DFT results

DFT-r2SCAN run on LuCuGa3 (Cccm) finished: calculated E_gap = 0.00 eV
r2SCAN+rVV10 run on monoclinic Ca3La8N9H2 (40-3) (#12) finished: work function = 2.00 eV
DFT-PBEsol run on TiN on nitride planes Al·Al·Al·Al·Al·Al·Al·Al·Al·Al·Ga·Ga on GaN at −2% strain, In in channel plane 4 (remark: planes in order from the GaN) finished: n_s = 21.7 10¹²/cm², avg. barrier height = 1.87 eV, minimum nitride-plane buckling = 0.59 angstrom, 2DEG depth = 7.85 angstrom, intersubband energy separation ΔE = 1.14 eV
DFT-PBE run on hexagonal BaPd2 (#191) finished: ρ_calc = 7.29 g/cc, E_compound − E_competing phases = 129 meV per atom, energy of cohesion = 3.58 eV per atom, N(E_F) = 0.18 per eV per atom
learned potential, on a structure that it relaxed and DFT didn't run on trigonal VNiPt7 (2-1-11) (#149) finished: ΔE_H* (MLFF energy and relaxation, not DFT-relaxed) = -0.50 eV, E_ads of OH (MLIP energy and geometry, no DFT relaxation) = -0.44 eV, machine-learning force field (MLFF) ΔE_ads(H) − ΔE_ads(OH) after MLFF relaxation with no DFT refinement = -0.06 eV
DFT-r2SCAN run on trigonal Ag11Sb (0001) (#164) finished: surface energy γ = 0.70 J/m2
RPBE run on Os3Pd on Os(0001) at a strain of −2%, a temperature of 140 °C and a pressure of 10000 Pa finished: lowest ΔE for place exchange with the second layer = 1.21 eV, activation barrier for the O + H reaction = 1.70 eV, OH + H reaction barrier = 0.96 eV
DFT-HSE06 run on cubic YPtSb (yttrium platinum antimonide) (#216) finished: calculated E_gap = 0.79 eV; vs experimental value: band gap 0.16 eV (high-temperature resistivity)
VASP (PBEsol with hybrid band edges) run on solid solution of 30 mol% AlAs in GaAs, Mg-doped at a level of 10^20.7 cm⁻³, grown under hydrogen (10^−1 bar, 900 °C, anion share 0.75) and thermally annealed at 400 °C finished: common logarithm of the number of holes per cubic centimeter = 19.05, acceptor ionization energy E_A = 0.0315 eV, log10 of the compensating charge density in e/cm³ = 20.22, supersaturation (μ − μ_sat) = 0.374 eV
DFT-r2SCAN run on TiPtH (P4/nmm), (110) surface finished: surface energy γ = 2.05 J/m2
DFT-r2SCAN run on orthorhombic LaPaIr2 (#59) finished: formation energy per atom = -0.92 eV per atom
DFT-r2SCAN run on orthorhombic CaMgSiS4 (#62) finished: net magnetization = 0.00 μB/atom